Computed values

[HSE] Ra2AsI(11-20) slab [R-3m], 9.8-Å-thick slab: calculated band gap = 1.3 eV
[HSE] CoSb2F12 [P-1]: calculated band gap = 4.5 eV
[WC] ScNbO4 [C2/c], (010) surface, 10.5 Å film (remark: doubtful: the cells may differ in a second way, such as a distortion that only some of them made, so their differences needn't come from the stated change): calculated band gap = 3.4 eV; vs observed: ScNbO4 (P2/c): optical gap = 4.8 eV (from a fit with excitons, not a Tauc plot, at room temperature, by diffuse reflectance, on a powder)
[HSE] ordered InTe0.5Se0.5(11-20) slab [R-3m], 4.2-Å-thick slab: calculated band gap = 0.0 eV
[r²SCAN] Ba4As2S [Fd-3m]: calculated band gap = 1.1 eV
[rev-vdW-DF2] CaNi2In2(010) slab [C2/m], 8.0-Å-thick slab: calculated band gap = 0.0 eV
[HSE] Ba3MgO [Pm-3m]: calculated band gap = 0.0 eV
[HSE] LaNiCuAl2(100) slab [P4/nmm], 10.6-Å-thick slab: calculated band gap = 0.0 eV
[HSE] Mg3ZnHf4N8 [C2]: calculated band gap = 3.5 eV
[HSE03] CaYRh2 [P4/mmm]: calculated band gap = 0.0 eV
[WC] CdTe [P42/mnm]: calculated band gap = 0.8 eV; vs observed: CdTe (phase not stated): band gap = 1.5 eV (bulk crystal)
[HISS] SrMg2Ir2, (100) film, about 11 Å thick (on the ordered crystal's own axes), with Ru for the outermost Ir: calculated band gap = 0.0 eV
[r²SCAN] TiN [Pm-3m]: calculated band gap = 0.0 eV; vs observed: TiN (rock-salt (B1), Fm-3m): band gap = 0 eV (a metal, no gap)
[PBEsol+DMFT] FeNiTi2O6 [R3] (remark: doubtful: differences from other cells or methods may come from unequal k-meshes, smearings or other settings): calculated band gap = 2.3 eV
[HSE12] CuAlTeS [P-4]: calculated band gap = 2.5 eV
[r²SCAN-L] Zr2PdPtIn4 [P4/mmm]: calculated band gap = 0.0 eV
[PBEsol+DMFT] Rb2NbVO2I8 [P-1]: calculated band gap = 0.0 eV
[r²SCAN+rVV10] MgSnSi2O6 [R3], nanosheet, layer count 3: calculated band gap = 1.9 eV
[GGA-PBEsol] RuRh2Co2Al5(010) slab [Cm], 4.1-Å-thick slab: calculated band gap = 0.0 eV
[GGA-PBEsol] Co3Ga, (100)-oriented film, around 7 angstroms thick, outermost gallium swapped out for aluminum: calculated band gap = 0.0 eV
[GGA-PBEsol] TaIrO4(100) slab [C2/m], 17.8-Å-thick slab: calculated band gap = 0.6 eV
[PBEsol+D3] γ′-GaSe, nanosheet, layer count 3: calculated band gap = 1.2 eV; vs observed: GaSe (monolayer, P-6m2): band gap = 3.5 eV (monolayer, film, scanning tunnelling spectroscopy)
[GW (G₀W₀@r²SCAN)] GaAlSe3 [Cmc21]: calculated band gap = 2.9 eV
[r²SCAN] Ta3Co8Sn [R3m]: calculated band gap = 0.0 eV
[M08-HX] Hf2ZrTiGe4O16 [Pmm2]: calculated band gap = 7.1 eV
[HSE] Zr2Rh2In [P4/mbm], (100) surface, 3.7 Å film: calculated band gap = 0.0 eV
[HSE] CrB-type MoB: calculated band gap = 0.0 eV; vs observed: band gap = 0 eV (β, metallic, no gap)
[HSE] Mg2NiTe3 [P6322] (remark: not the ground state; doubtful): calculated band gap = 0.0 eV
[HSE] Sc3Rh(100) slab [Pnma], 9.8-Å-thick slab: calculated band gap = 0.0 eV; vs observed: bulk Sc3Rh (phase not stated): band gap = 0 eV (a metal, no gap)
[HSE] AgAu5Cu [Imm2]: calculated band gap = 0.0 eV
[HSE] RbKZn2P2(11-20) slab [P-3m1], 10.1-Å-thick slab: calculated band gap = 1.9 eV
[r²SCAN+D3(BJ)] As2SSe2 [C2/m]: calculated band gap = 0.6 eV; vs observed: As2SSe2 (amorphous): optical gap = 1.62 eV (298 K, glass; edge at 15% transmission, 0.178 cm thick (absorption about 8 cm-1), optical transmission)